La₅Te (P4/mmm, #123)
functional: PET-OMat-S (machine-learned potential)
lowest optical phonon at the zone centre (negative if imaginary): 43.05 cm⁻¹

In2Al2SbAs3 (Cm)
functional: SCAN+rVV10
hole mass (harmonic mean over directions): 0.136 m_e

FePb₂ (I4/mcm, #140)
functional: LDA
volume: 20 Å³/atom

Ag₂Ga₂SSeTe₂ (C2, #5), biaxially strained by -0.5% in the (001) plane
functional: HSE06
remark: without LO-TO splitting
highest zone-center phonon: 325 cm-1

Cu₃GaTi₂ (P4/mmm, #123)
functional: HSE06
spin polarisation near the Fermi level: 21.21 %
largest spin moment on one atom: 0.733 μB

L10 FePt (P4/mmm), on the lattice of RuPt
functional: vdW-DF-cx
density of states within about 0.2 eV of the Fermi level: 0.662 states/eV per atom
mean Fermi velocity: 5.037 10⁵ m/s
spin polarisation near the Fermi level: -42.71 %
largest spin moment on one atom: 2.942 μB
measured: FePt (P4/mmm): ordered moment = 2.8 μB (for Fe, by neutron diffraction, on a bulk sample)

Ge₆Ta₂Ti (C222, #21)
functional: PBEsol
density of states within about 0.4 eV of the Fermi level: 0.312 states/eV per atom
shear modulus (Hill average): 115.6 GPa
Young's modulus (Hill average): 277.7 GPa
Poisson's ratio (Hill average): 0.201
longitudinal speed of sound in a polycrystal: 5.568 km/s
transverse speed of sound in a polycrystal: 3.406 km/s

MoRh₃Ru₃Ta (P6̄m2, #187)
functional: PET-OMAD-S (machine-learned potential)
formation energy: -0.3 eV/atom

As₂BrClSr₄ (P2/m, #10), biaxially strained by +1% in the (100) plane
functional: PET-MAD-S 1.6 (machine-learned potential)
volume: 33 Å³/atom

CdHOBr (P63mc), +3% biaxial strain in the (0001) plane
functional: HSE06
theoretical band gap: 2.9 eV

Al3Ga2Sb2As3 (Cm)
functional: LDA
theoretical band gap: 0.8 eV

strontium monoxide (SrO) (P6₃mc, #186)
functional: r2SCAN+D3(BJ)-ATM
theoretical smallest direct gap: 3.539 eV
measured: SrO (phase not stated): smallest direct gap = 5.79 eV (2 K, at X)

Hf₃IrZr₂ (R3̄m, #166)
functional: HSE06
remark: doubtful: it includes the strain energy of another functional's geometry
formation energy: -0.4 eV/atom

HLaS₂ (P2₁/m, #11), -1% [100] uniaxial strain
functional: HISS
volume: 22 Å³/atom

BTe (R3̄m, #166)
functional: HSE06+D3(BJ)
remark: doubtful: it includes the strain energy of another functional's geometry
formation energy: 0.1 eV/atom

Li3H3I2ClBr3 (Cm)
functional: r2SCAN
formation energy: -1.0 eV/atom